Compound; Symmetry; System; Theory; Remark; Result; experiment
ZnAgAsO4; I-4; (001) biaxial strain, ε = +1.5%; HSE06; -; calculated band gap 2.8 eV; -
FeV3Nb2; R-3m; -; HSE06; -; lowest zone-center optical phonon frequency (negative if imaginary) 129.8 cm⁻¹; -
Zn2MgTe3; P-4m2; -; r²SCAN; -; formation energy -0.7 eV per atom; -
GaAl2N2P; Cm; -; r²SCAN; -; V/N 13 Å³/atom; -
La2Ge2Se; R-3m; -; GGA-PBEsol; -; lowest zone-center optical phonon frequency (negative if imaginary) 94.33 cm⁻¹; -
HgCdMg2S2Se2; Pmm2; (010) biaxial strain, ε = -1.5%; r²SCAN; without LO-TO splitting; highest optical phonon frequency at Γ 349 cm⁻¹; -
Sc2TeSe; P-6m2; -; HSE06; -; calculated band gap 0.0 eV; -
NiAg3; P4/mmm; -; PET-OMat-S (machine-learned potential); -; bulk modulus 105 GPa; -
Sn2GeSi; Cm; -; LDA; -; V/N 22 Å³/atom; -
AgCu; Fd-3m; -; PET-OMAD-S (machine-learned potential); -; bulk modulus 132 GPa; -
MnK2H5; P4/mmm; -; HSE06; not the ground state; highest spin moment of any atom 3.053 μB; -
RbNa2CuS2; I4/mmm; -; MACE-MPA-0 (machine-learned potential); -; lowest zone-center optical phonon frequency (negative if imaginary) 19.31 cm⁻¹; -
PdNiIn2; Fm-3m; -; GGA-PBEsol; -; bulk modulus 138 GPa; -
Ti3Pd5; P4/mmm; +3% biaxial strain in the (001) plane, other dimensions held; HISS; -; calculated band gap 0.0 eV; -
Tl2S; P-3m1; -; r2SCAN-L; -; V/N 33 Å³/atom; volume 28.71 Å³/atom (diffraction)
MgZn2STeSe; C2; -; r²SCAN; -; "lowest zone-center optical phonon frequency (negative if imaginary) 58.77 cm⁻¹; mean high-frequency relative permittivity 5.821; direction-averaged n(0) 2.413"; -
AlZn2PdY; Imm2; -; LDA; -; electronic DOS in a window of about ±0.2 eV centered on the Fermi energy 0.499 states/eV per atom; -
Bi2CaBaLi2; P-3m1; -; vdW-DF3-opt2; -; bulk modulus 32 GPa; -
hcp Mn; -; -; GGA-PBEsol; -; "C13 182.8 GPa; C33 567.0 GPa; C44 124.4 GPa; polycrystalline Poisson's ratio ν (Hill average) 0.316; longitudinal acoustic velocity (polycrystalline average) 7.414 km s⁻¹; isotropic aggregate VS 3.848 km s⁻¹"; "Mn (A12, I-43m): transverse speed of sound 3280 m/s; Mn (I-43m): longitudinal speed of sound 5.56 km/s (298 K); Mn (cubic): Poisson's ratio 0.24"
AlCoRu; Cmcm; (001) biaxial strain, ε = -0.8%; PBEsol+DMFT; -; "maximum dynamically screened moment of a d shell in the paramagnetic state 1.079 μB; largest equal-time local magnetic moment of any d shell 1.698 μB; quasiparticle mass enhancement 2.460"; -
WZ InP; -; ε_[11-20] = -1.6%, uniaxial; GGA-PBEsol; -; "energy relative to the unstrained structure 1.819 meV per atom; σ_uniaxial (tensile > 0) -1.441 GPa"; -
Ti2TaScP2; I4mm; -; r²SCAN; -; "electronic DOS in a window of about ±0.2 eV centered on the Fermi energy 0.416 states/eV per atom; direction-averaged Drude plasma frequency 3.085 eV; in-plane Drude plasma frequency 3.691 eV; free-carrier plasma energy in the c direction 1.137 eV; ⟨ρλ⟩ (orientational average) 20.96 10⁻¹⁶ Ω m²; in-plane ρ0 × λ (⊥ c) 14.89 10⁻¹⁶ Ω m²"; -
ZrHf3C2N2; Pmm2; -; GGA-PBEsol; -; "electron-phonon coupling constant λ 0.347; conduction-electron mean free path at 300 K 12.00 nm"; -
Cu5AgPt4; Pmmm; -; r²SCAN; -; V/N 14 Å³/atom; -